- PbB4O7 (No. 31): optB88-vdW lattice constant a 10.900 Å, lattice parameter b 4.481 Å, c-axis lattice parameter 4.273 Å; vs lab value: a = 10.86, b = 4.463, c = 4.251 Å (293 K, diffraction, on the paper's own axes)
- NbSmO4 (No. 15): PBE+D3 (remark: of the electrons alone, at long wavelengths) optical refractive index 2.19, optical birefringence 0.117
- chalcopyrite InCuTe2: PBE volume 31.3 Å³/atom; vs lab value: volume 29.33 Å³/atom (diffraction)
- monoclinic Ga2S3 (Cc): r2SCAN (remark: the highest of several in any direction) longitudinal-optical (LO) phonon frequency at the Brillouin zone center 431 cm-1; vs lab value: Ga2S3 (γ, F-43m): zone-centre LO phonon 10.8 THz (298 K, infrared reflectivity)
- bütschliite K2CaC2O6: r2SCAN+rVV10, Reuss's bound, as under hydrostatic pressure K0 52 GPa; vs lab value: bulk modulus 48.8 GPa (single crystal, 298 K, single-crystal synchrotron XRD in helium to 6 GPa)
- α-Fe2O3 (R-3c): r2SCANh (remark: in its own antiferromagnetic order) magnetization M 0.00 Bohr magnetons per atom; vs lab value: saturation moment per atom 0.002 μB (α (hematite), in a saturating field, along perpendicular to [111], weak ferromagnetic moment of canted antiferromagnet)
- A15 Mo3Si: AM05 formation energy -0.40 eV atom⁻¹; vs lab value: formation enthalpy -125.2 kJ/mol, or -0.3244 eV/atom (single crystal, 298 K)
- LuPrSe3 (No. 63): PBE formation energy -1.85 eV atom⁻¹
- M'-YTaO4 (P2/c): PBEsol formation energy -3.34 eV atom⁻¹; vs lab value: formation enthalpy -2067 kJ/mol (M' monoclinic, powder, 298 K, oxide melt solution calorimetry with literature oxide enthalpies)
- rhombohedral perovskite CsGeI3, r2SCAN+rVV10 optimized structure: G0W0 from PBE calculated bandgap energy 1.29 eV; vs lab value: band gap 1.6 eV
- FeBr2 (P-3m1): revTPSS (remark: in its own antiferromagnetic order) magnetization M 0.00 Bohr magnetons per atom; vs lab value: saturation moment per atom 1.416 μB (in a saturating field, 4.2 K, magnetization above the metamagnetic transition at 3.15 T)
- Cu4YBa2O8 (No. 65): PBE+D3 Cu spin moment 0.00 μ_B
- cubic Cu3N: vdW-DF-cx calculated Eg^dir 0.66 eV; vs lab value: Cu3N (Pm-3m): smallest direct gap 1.9 eV (direct Tauc gap, N-rich film sputtered in N2+Ar at 5.0 Pa, surface oxidised, transmission)
- Pb5S2I6 (C2/m): PBE lattice constant a 15.089 Å, lattice parameter b 4.508 Å, c-axis lattice parameter 15.117 Å, lattice angle β 98.92 °; vs lab value: a = 14.338, b = 4.437, c = 14.552 Å (single crystal, single-crystal X-ray diffraction, on the paper's own axes)
- alpha-GaN: RPBE polycrystalline shear modulus G 101 GPa, aggregate Young's modulus 251 GPa, isotropic Poisson's ratio 0.241, second-order elastic constant C11 308 GPa, second-order elastic constant C12 103 GPa, second-order elastic constant C13 72.5 GPa; vs lab value: shear modulus 121 GPa (wurtzite, single crystal, indentation), Young's modulus 294 GPa, Poisson's ratio 0.183 (298 K), C11 373 GPa (wurtzite, 300 K), C12 129.2 GPa (wurtzite, single crystal, 303 K, resonant ultrasound spectroscopy with laser-Doppler interferometry), C13 106 GPa (single crystal, 300 K)
- In2Zn3S6 (No. 156), r2SCAN+rVV10 optimized structure: r2SCAN with spin-orbit coupling calculated bandgap energy 0.32 eV; vs lab value: band gap 2.8 eV (optical absorption)
- MgTa2O6 (P42/mnm): r2SCAN+rVV10 lattice constant a 4.710 Å, c-axis lattice parameter 9.177 Å; vs lab value: a = 4.713, c = 9.187 Å (trirutile)
- La5Si3 (No. 140): revPBE+D3 volume 26.2 Å³/atom; vs lab value: volume 28.05 Å³/atom (diffraction)
- Tl2TeBr6 (P4/mnc), on the r2SCAN+rVV10 structure: HSE06 calculated Eg^dir 2.84 eV; vs lab value: optical gap 2.06 eV (optical)
- gamma-Ni31Si12: r2SCAN+D3 magnetization M 0.00 Bohr magnetons per atom
- CeS (Fm-3m): revPBE+D3 magnetization M 0.00 Bohr magnetons per atom
- half-Heusler SnPdHf (No. 216): PET-OMATPES (a learned potential that was trained on r2SCAN), at its own relaxed structure and not DFT's volume 21.0 Å³/atom; vs lab value: volume 20.83 Å³/atom (diffraction)
- Mg2EuSb2 (No. 164): r2SCAN0 Eu spin moment 6.99 μ_B
- Sc2Co (I4/mcm): rev-vdW-DF2 Sc spin moment 0.00 μ_B, Co spin moment 0.00 μ_B